Computed values

SrMgS2O8 [P-3m1]
functional: r²SCAN
formation energy: -2.32 eV per atom

Ni3Ga2Al [P-3m1]
functional: PBEsol
ρ_ph(300 K) in the ab plane: 8.730 micro-ohm cm
300 K lattice-scattering resistivity along c: 8.993 micro-ohm cm
λ_ep: 0.397
electronic MFP λ_e (T = 300 K): 11.21 nm

InAsO4 [Cmmm]
functional: SevenNet-0 (machine-learned potential)
mean atomic volume: 11.6 Å³ per atom

Ca2Nb2O7 [C2/m]
functional: r2SCAN+D3(BJ)
static dielectric constant ε_0: 10.9
expt.: Ca2Nb2O7 (monoclinic, P21): static permittivity = 45 (constant strain, 11 component)

GaBr2I [P-1], at 2 GPa
functional: LDA
remark: without LO-TO splitting
highest-frequency Γ mode without LO–TO splitting: 316 cm⁻¹

CaPbHf2O6 [Imm2]
functional: DD-r2SCANH
calculated energy band gap: 5.09 eV

Ag2TlBiCl6 [R3], (0001)-plane biaxial strain: +3%
functional: PBEsol
lowest q = 0 optical phonon frequency ν_opt (minus sign if imaginary): 32.64 cm⁻¹
average high-frequency dielectric constant: 4.506
long-wavelength index of refraction (isotropic average): 2.123
birefringence n_∥ − n_⊥ relative to the optic axis: -0.100

LiZnPO4 [I-4]
functional: TASK
m_h* (harmonic average over directions): 2.894 m_e

PtRh2 [Cmcm]
functional: r²SCAN
calculated energy band gap: 0.00 eV

In2Al3As2Sb3 [R3m], (0001)-plane biaxial strain: -4.5%
functional: PBEsol
calculated energy band gap: 0.21 eV

CsGaSbH [P3m1]
functional: PBEsol
average electron effective mass: 0.06 m_e

chalcopyrite CuGaSe2 [I-42d], at 2 GPa
functional: PET-OMAD-S (machine-learned potential)
remark: without LO-TO splitting
highest-frequency Γ mode without LO–TO splitting: 251 cm⁻¹
expt.: CuGaSe2 (I-42d) at ambient pressure: highest zone-centre phonon = 257 cm⁻¹ (polarised infrared reflectivity)

TlGaF6 [R-3]
functional: r²SCAN
unit-cell parameter a: 5.109 Å
c-axis length: 14.14 Å
density: 6.047 g/cm^3
mean nearest-neighbor separation: 1.926 Å
average distance from F to the nearest atom: 1.891 Å

NaAsSe2 [R-3m]
functional: PET-OMat-S (machine-learned potential)
lowest q = 0 optical phonon frequency ν_opt (minus sign if imaginary): 61.61 cm⁻¹

SrMgAu2 [P4/mmm], with the lattice vectors of CaMgAu2
functional: r2SCAN+SOC
N(E) within ~0.2 eV of E_F: 0.433 states/eV per atom

Hf2CuPdAl2 [C2/m]
functional: r²SCAN
N(E) within ~0.2 eV of E_F: 0.909 states/eV per atom

Li2Au2SnPbO4 [C2]
functional: PBEsol
mean atomic volume: 15.4 Å³ per atom

LaCa4Mg [P4/mmm]
functional: r²SCAN
remark: doubtful
N(E) within ~0.2 eV of E_F: 1.354 states/eV per atom

Ba2LaNbO6 [I4/m]
functional: MN12-SX
calculated energy band gap: 4.79 eV

Sr3Zn3BiAs2H3 [R3], at 5 GPa
functional: mBEEF
calculated energy band gap: 1.42 eV

Au6LiAgZn4 [I4/mmm]
functional: HISS
calculated energy band gap: 0.00 eV

Ti6Mn3TlSn2 [Cmmm]
functional: LDA
N(E) within ~0.4 eV of E_F: 0.796 states/eV per atom

LaIrGa3 [I4mm]
functional: HSE06
lowest q = 0 optical phonon frequency ν_opt (minus sign if imaginary): 60.13 cm⁻¹

Ga2Al2BiSb3 [C2]
functional: r²SCAN
density: 5.336 g/cm^3
mean nearest-neighbor separation: 2.673 Å
unit-cell parameter a: 13.87 Å
length of lattice vector b: 6.204 Å
c-axis length: 6.205 Å
conventional-cell β: 116.5 degrees